Computed values

1. zinc-blende GdO, Zr_Gd, 1 of 16 replaced: PBEsol D(E) averaged from about 0.4 eV below to about 0.4 eV above EF 1.357 states/eV per atom, spin polarization near EF -64.44 %, total spin moment per cell 110.5 μB, maximum local spin moment 6.821 μB
2. MgCdZn3Se5(100) (space group Imm2), d_slab = 6.1 Å: HSEsol calculated band gap 2.63 eV
3. CaF2 (space group Fm-3m), neutral v_F, F-rich limit, 24-atom supercell: PBE+rVV10L (remark: doubtful: it includes the strain energy of another functional's geometry) energy of formation 6.66 eV
4. SrCuO2 (space group Cmcm), neutral Li_i, 32-atom supercell: PBEsol maximum change in position of a host atom 0.164 angstrom
5. PtAgCuZn, (110) film, about 9 Å thick (on the ordered crystal's own axes), with Au for the outermost Ag: r2SCAN D(E) averaged from about 0.2 eV below to about 0.2 eV above EF 0.359 states/eV per atom
6. NiAgIn4 (space group I422): SevenNet-0 (machine-learned potential) (remark: without LO-TO splitting) highest optical phonon frequency at Γ 146 1/cm
7. ZrTiGe2Si2(100) (space group C2), d_slab = 6.6 Å: r2SCAN D(E) averaged from about 0.2 eV below to about 0.2 eV above EF 0.512 states/eV per atom
8. SiO2 (space group P6_322), Ga_Si, 1 of 12 replaced: PBE (remark: doubtful) substitutional energy 5.62 eV
9. CuPt-ordered InGaP2(11-20), d_slab = 8.0 Å: LAK calculated Eg^dir 2.236 eV [experiment: bulk Ga0.5In0.5P (CuPt-ordered, R3m): band gap 1.85 eV (298 K, ordered alloy, smallest gap observed)]
10. HfZrCN (space group R3m): PBEsol a-axis lattice constant 3.241 angstrom, cell length c 15.89 angstrom, ρ 10.20 g/cc, average nearest-neighbor distance ⟨dNN⟩ 2.281 angstrom, minimum nearest-neighbour distance 2.271 angstrom
11. ThCr2Si2-type BaRu2As2(101), d_slab = 7.9 Å: PBEsol work function 3.90 eV
12. InGaN2(010) (space group R-3m), d_slab = 9.5 Å: LDA work function 5.06 eV
13. GaBSb2 (space group R3m): PET-OMat-S (machine-learned potential) cell volume per atom 23.9 A^3/atom
14. Pt2Al3 (space group P-3m1), In substituting for Al (11-fold site), 1 in 18: PBE (remark: doubtful: it includes the strain energy of another functional's geometry) substitutional energy 1.11 eV
15. Mg4PdZn (space group C2/m): PBE E_form -0.30 eV atom⁻¹
16. HfZrO4 (space group P-4m2), neutral v_Hf, 24-atom supercell: PBE total spin moment per cell 4.001 μB, maximum local spin moment 0.577 μB
17. hexagonal Rb3Sb(0001), d_slab = 5.6 Å: PBEsol ionization potential 2.10 eV [experiment: Rb3Sb (P63/mmc): ionisation energy 2.2 eV (film, effective photoemission threshold of photocathode)]
18. Au3In (space group Pmmn): PET-OMAD-S (machine-learned potential) cell volume per atom 17.8 A^3/atom [experiment: volume 17.98 Å³/atom (diffraction)]
19. HfSi3O8 (space group C2), neutral Si_i, 24-atom supercell: PBEsol maximum change in position of a host atom 1.082 angstrom
20. polar orthorhombic HfO2(100) (space group Pca2_1), d_slab = 10.4 Å: PBEsol surface energy per unit area 1.66 J/m^2
21. CuSe2 (space group Pa-3): PBEsol E_form -0.11 eV atom⁻¹ [experiment: CuSe2 (Pnnm): formation enthalpy -39.31 kJ/mol, or -0.1358 eV/atom (powder, 298.15 K, EMF)]
22. In4Ga2P3As3 (space group Cm): PET-OMat-S (machine-learned potential) bulk modulus B 56 GPa
23. W2Ta2S3Se5 (space group P3m1): LDA (remark: doubtful: it includes the strain energy of another functional's geometry) E_form -0.80 eV atom⁻¹
24. InGaS2 (space group R3m), sheet, 1 layer: optB88-vdW (remark: doubtful) electron affinity χ 4.83 eV
25. sinoite (Si2N2O), (010)-oriented surface, d_slab = 5.5 Å: HSE06 calculated Eg^dir 4.071 eV
26. Si5Ge3 (space group P1): PBE cell volume per atom 19.6 A^3/atom
27. Ge2SbScSe5 (space group P3m1): rev-vdW-DF2 a-axis lattice constant 3.961 angstrom, cell length c 15.98 angstrom, ρ 5.406 g/cc, average nearest-neighbor distance ⟨dNN⟩ 2.745 angstrom, average layer spacing d_avg 15.98 angstrom
28. HfMoP2 (space group Imm2): PBE E_form -0.94 eV atom⁻¹
29. Ti4CN3 (space group C2/m), (010) surface, 6.0 Å film: r2SCAN work function 3.48 eV
30. InGaZnO4 (space group R3m): PBE+D3 calculated widest band gap in the vicinity of the Fermi level 1.382 eV, calculated energy gap between occupied and unoccupied states 1.382 eV [experiment: InGaZnO4 (phase not stated): band gap 3.4 eV]
31. B1 SrS: vdW-DF-C09 cell volume per atom 26.7 A^3/atom [experiment: volume 27.26 Å³/atom (diffraction)]
32. TaS2 (space group R-3m), isolated sheet, number of layers: 4: r2SCAN+D3(BJ) D(E) averaged from about 0.2 eV below to about 0.2 eV above EF 0.511 states/eV per atom